Calculated properties

Crystal	Space group	Theory	Volume [Å³ per atom]	experimental value
ThZrAs	I4/mmm	r2SCAN+rVV10	23.7	-
B2 InY	Pm-3m	PBE	26.7	volume = 27.65 Å³/atom (diffraction)
sodium tetrafluoroberyllate	Fddd	r2SCAN	11.8	Na2BeF4 (P21/c): volume = 12.51 Å³/atom (diffraction)
Rh3Pr2Ge	R-3m	r2SCAN	18.7	-
Be2Lu2SiO7	P-421m	r2SCAN	10.2	-
Al2Ac	P6/mmm	r2SCAN	28.1	-
AlBiBa2O6	Fm-3m	r2SCAN	13.4	-
Cu2MgY2	P4/mbm	r2SCAN	21.6	volume = 21.76 Å³/atom (diffraction)
LaLiS2	R-3m	r2SCAN+rVV10	30.2	-
SnCa2Ba2SbF	Cmcm	r2SCAN	31.8	-
InIrBa	P4/nmm	PBE	30.0	-
Na4P4O8N4H4·2H2O	C2/c	r2SCAN	10.6	-
BeZnO2	I-42d	r2SCAN	9.0	-
MgK2Te2	Ibam	r2SCAN+rVV10	36.9	-
buetschliite (K2CaC2O6)	-	HSE06+D3	13.4	volume = 13.83 Å³/atom (diffraction)
InCuSeS	I212121	r2SCAN+rVV10	22.5	-
magnesium orthostannate	P4122	r2SCAN	11.5	-
CuZn2AlTe4	Pnma	r2SCAN+rVV10	27.9	-
Be2RbF5	P321	r2SCAN	14.4	Be2RbF5 (P1): volume = 14.31 Å³/atom (diffraction)
CuTlI2	I-4m2	HSE06+D3	30.9	-
Mg4PrCa	P4/nmm	r2SCAN	27.4	-
PbAsO3Br	R-3	HSE06+D3	17.6	-
Sn2Ir2Cs	I4/mmm	r2SCAN	28.6	-
Pb2Pd2Ge	Cm	r2SCAN	21.6	-